First-principles data

vdW-DF3-opt2 run on Ag4Bi3 (Immm) finished: atomic volume = 23.0 Å³ per atom
DFT-r2SCAN run on Ba4KNb4O24Rb3Ti4 (Cm) finished: atomic volume = 13.3 Å³ per atom
r²SCAN+U run on CuOTl (Cccm) finished: atomic volume = 19.7 Å³ per atom
DFT-r2SCAN run on Ba2O3Pd (Immm) finished: atomic volume = 17.5 Å³ per atom; vs experimental value: volume 17.39 Å³/atom (diffraction)